HSE predicts that BiSbSeTe2 (P-1) has a calculated largest energy gap near the Fermi level of 0.543 eV and a calculated E_gap (HOMO-LUMO) of 0.543 eV.

r²SCAN+D3(BJ) predicts that a neutral oxygen-site vacancy (next to 3 Ge) in orthorhombic ordered Ge0.5Sn0.5O2 (Pmn21) (24-atom host supercell) has a calculated largest energy gap near the Fermi level of 0.631 eV and a calculated E_gap (HOMO-LUMO) of 0.631 eV.

DFT-LDA predicts that hexagonal potassium peroxide (P-62m) has a calculated largest energy gap near the Fermi level of 1.895 eV and a calculated E_gap (HOMO-LUMO) of 1.895 eV.

GGA-PBEsol gives aluminum replacing cadmium in trigonal Zn2CdS3 (P3m1) (on 1 of 4 sublattice sites) a calculated largest energy gap near the Fermi level of 1.654 eV and a calculated E_gap (HOMO-LUMO) of 0.000 eV.

PBE0 gives trigonal Zn2MgS3 (P3m1) a calculated largest energy gap near the Fermi level of 4.321 eV and a calculated E_gap (HOMO-LUMO) of 4.321 eV.

HSEsol predicts that rhombohedral ordered ScGa0.5Al0.5O3 (R3) has a calculated largest energy gap near the Fermi level of 6.199 eV and a calculated E_gap (HOMO-LUMO) of 6.199 eV.

r²SCAN predicts that a neutral fluorine-site vacancy in rhombohedral Be2RbBO3F2 (R32) (36-atom host supercell) has a calculated largest energy gap near the Fermi level of 4.903 eV and a calculated E_gap (HOMO-LUMO) of 1.109 eV. In the lab, undoped Be2RbBO3F2 (R32) shows an optical gap of 7.75 eV (UV absorption edge).

GGA-PBEsol gives a neutral selenium-site vacancy (site 1 of 4) in rhombohedral ordered Cd0.75Hg0.25Se (R3m) (32-atom host supercell) a calculated largest energy gap near the Fermi level of 0.458 eV and a calculated E_gap (HOMO-LUMO) of 0.458 eV.

GGA-PBE gives orthorhombic PbGePBr (Pmn21) a calculated largest energy gap near the Fermi level of 0.460 eV and a calculated E_gap (HOMO-LUMO) of 0.460 eV.

GGA-PBEsol predicts that a neutral F interstitial in Y3AlN4 (P-43m) (32-atom cell) has a calculated largest energy gap near the Fermi level of 1.514 eV and a calculated E_gap (HOMO-LUMO) of 0.000 eV.

r²SCAN predicts that indium replacing cadmium (site 6 of 6) in monoclinic ZnCd6Te7 (Cm) (16.7% In doping) has a calculated largest energy gap near the Fermi level of 0.762 eV and a calculated E_gap (HOMO-LUMO) of 0.000 eV.

PBE0 gives neutral silicon on the carbon site (next to 3 Si and 1 Ti) in hexagonal TiSiC2 (P63mc) (32-atom host supercell) a calculated largest energy gap near the Fermi level of 1.699 eV and a calculated E_gap (HOMO-LUMO) of 1.699 eV.

HSE predicts that a neutral Mo-on-W antisite in WMoO6 (P4mm) (32-atom cell) has a calculated largest energy gap near the Fermi level of 1.102 eV and a calculated E_gap (HOMO-LUMO) of 1.102 eV.

HSE gives antimony replacing sulfur in β-potassium bismuth sulfide (on 1 of 14 sublattice sites) a calculated largest energy gap near the Fermi level of 1.177 eV, a calculated E_gap (HOMO-LUMO) of 0.498 eV and a largest atomic spin magnetic moment of 0.239 μ_B. When undoped KBiS2 (R-3m) is measured, the band gap is 1.55 eV (powder, diffuse reflectance).

GGA-PBE predicts that orthorhombic VMgLiO4 (Cmcm) has a calculated largest energy gap near the Fermi level of 3.339 eV and a calculated E_gap (HOMO-LUMO) of 3.339 eV. Experiment gives it a band gap of 3.43 eV (powder, UV-Vis diffuse reflectance).

r²SCAN predicts that a nanosheet of lithium hydroxide has a calculated largest energy gap near the Fermi level of 4.721 eV and a calculated E_gap (HOMO-LUMO) of 4.721 eV.

HSEsol gives a neutral chlorine-site vacancy (6-fold site) in Suzuki-type MgLi6Cl8 (30-atom host supercell) a calculated largest energy gap near the Fermi level of 4.388 eV, a calculated E_gap (HOMO-LUMO) of 0.960 eV, a net spin magnetization integrated over the cell of 0.998 μ_B and a largest atomic spin magnetic moment of 0.019 μ_B.

r²SCAN+D3(BJ) predicts that trigonal molybdenum sulfide selenide (P-3m1) has a calculated largest energy gap near the Fermi level of 0.656 eV and a calculated E_gap (HOMO-LUMO) of 0.656 eV. As measured, MoSeS (P3m1) has a band gap of 1.96 eV (film, 1 layer, 13 K, scanning tunnelling spectroscopy).

PBE+D3 predicts that a neutral Zn-on-Mg antisite in Mg2ZnO3 (P-3m1) (24-atom cell) has a calculated largest energy gap near the Fermi level of 2.769 eV and a calculated E_gap (HOMO-LUMO) of 2.769 eV.

r²SCAN+D3(BJ)-ATM gives chlorine replacing oxygen (next to 2 Zn) in orthorhombic ZnSn3O4 (Pmm2) (on 1 of 16 sublattice sites) a calculated largest energy gap near the Fermi level of 0.349 eV and a calculated E_gap (HOMO-LUMO) of 0.000 eV.

GGA-PBE gives 2H delafossite silver aluminate (+1% biaxial strain in the (0001) plane) a calculated largest energy gap near the Fermi level of 1.621 eV and a calculated E_gap (HOMO-LUMO) of 1.621 eV. As measured, unstrained AgAlO2 (β, cristobalite type) has a band gap of 2.95 eV.

revTPSS gives orthorhombic Ti2CaPbO6 (Pmm2) a calculated largest energy gap near the Fermi level of 2.468 eV and a calculated E_gap (HOMO-LUMO) of 2.468 eV.

GGA-PBE gives trigonal ordered W0.25Mo0.75Se0.25Te1.75 (P3m1) a calculated largest energy gap near the Fermi level of 0.366 eV and a calculated E_gap (HOMO-LUMO) of 0.366 eV.

PBE0 gives hexagonal ordered W0.5Mo0.5Se2 (P-6m2) a calculated largest energy gap near the Fermi level of 2.137 eV and a calculated E_gap (HOMO-LUMO) of 2.137 eV. When W0.5Mo0.5Se2 (monolayer, P63/mmc) is measured, the optical gap is 1.65 eV (monolayer, 12 K, photoluminescence).